Calculated properties

C10H10O2S2 (C2/c), +0.75% biaxial strain in the (010) plane | r2SCAN+D3(BJ) | volume 10 Å³/atom; vs expt.: unstrained C10H10O2S2 (C2/c): volume 10.54 Å³/atom (153 K, diffraction)
MoCo₄Al₅ (P4/mmm), -3% biaxial strain in the (100) plane | DFT (PBEsol) | volume 12 Å³/atom
PdSe (R-3m) | r2SCAN+rVV10 | volume 19 Å³/atom; vs expt.: PdSe (P42/mbc): volume 19.50 Å³/atom (153 K, diffraction)
Co2NiAl2 (R3m) | HSE12 (remark: doubtful) | volume 12 Å³/atom
rocksalt HgTe (Fm-3m) | DFT (PBEsol) | volume 27 Å³/atom; vs expt.: HgTe (F-43m): volume 33.50 Å³/atom (diffraction)
Pd₄B (R-3m) | PET-OMAD-S (machine-learned potential) | volume 13 Å³/atom
TaIrCu₄ (F-43m) | PET-OMAD-S (machine-learned potential) | volume 12 Å³/atom
Mg₃CdZn₂S₆ (Cm) | DFT (PBEsol) | volume 22 Å³/atom
AlGaSSe₂ (P4₃) | HSE06 hybrid DFT | volume 28 Å³/atom
post-aragonite SrCO₃ | HSE06 hybrid DFT | volume 12 Å³/atom; vs expt.: SrCO3 (Pnma): volume 12.95 Å³/atom (diffraction)
CaYPd₂Sn₂ (P-3m1) | HSE06 hybrid DFT | volume 23 Å³/atom
ordered Sc₂Ni₃Sn₀.₅Ge₁.₅ (Pm), at 4.5 GPa | r2SCAN meta-GGA | volume 15 Å³/atom
Cs₂NaTiCl₆ (Fm-3m), at 1.5 GPa | PET-OMat-S (machine-learned potential) | volume 28 Å³/atom
LaCuGe (P-6m2), -0.75% biaxial strain in the (0001) plane | vdW-DF3-opt1 | volume 21 Å³/atom
Y6WO12 (R-3) | HSE06 hybrid DFT | volume 13 Å³/atom; vs expt.: volume 13.45 Å³/atom (diffraction)
PtCu₃Al₆ (P3m1) | BEEF-vdW | volume 16 Å³/atom
W₂MoReSe₈ (Imm2), +1% biaxial strain in the (010) plane | rev-vdW-DF2 | volume 21 Å³/atom
full-Heusler ZrCo₂Ga (Fm-3m) | rMS-RPBEl | volume 14 Å³/atom
In2B4P3Sb3 (P3m1) | DFT (PBEsol) | volume 18 Å³/atom
Ti₄InAs₃ (P6₃/mmc), +3% biaxial strain in the (11-20) plane | PET-OMat-S (machine-learned potential) | volume 19 Å³/atom
ordered Mg₀.₅Zn₀.₅S₀.₅Se₀.₅ (R3m) | SevenNet-0 (machine-learned potential) | volume 23 Å³/atom
C₇H₈N₂O₂ (Cc) | HSE06+D3 | volume 9 Å³/atom; vs expt.: volume 9.56 Å³/atom (150 K, diffraction)
Sc₃Ni₂Hg (P4/mmm) | PET-OMat-S (machine-learned potential) | volume 18 Å³/atom
Cs2LiRhF6 (P-3m1) | MS-B86bl | volume 19 Å³/atom
Nb₆CoRh (Pm-3) | DFT (PBEsol) | volume 16 Å³/atom
UPS (I4/mmm) | DFT (PBEsol) | volume 18 Å³/atom; vs expt.: UPS (P4/nmm): volume 19.34 Å³/atom (diffraction)
RuPdPt6Ge4 (Pm) | optPBE-vdW | volume 16 Å³/atom
Cu₄MnSi₂S₇ (C2) | DFT (PBEsol) | volume 17 Å³/atom
post-perovskite MgSiO₃, -1% biaxial strain in the (001) plane | HSE06 hybrid DFT | volume 8 Å³/atom; vs expt.: unstrained MgSiO3 (Pbca): volume 10.41 Å³/atom (diffraction)
CsTl₂TaSe₄ (I-42m) | r2SCAN meta-GGA | volume 35 Å³/atom
Hf2Pt2Co2ZnGa (P-4m2), at 6 GPa | DFT (PBEsol) | volume 14 Å³/atom
U₂RhTl₈ (P4/mmm) | DFT (PBEsol) | volume 26 Å³/atom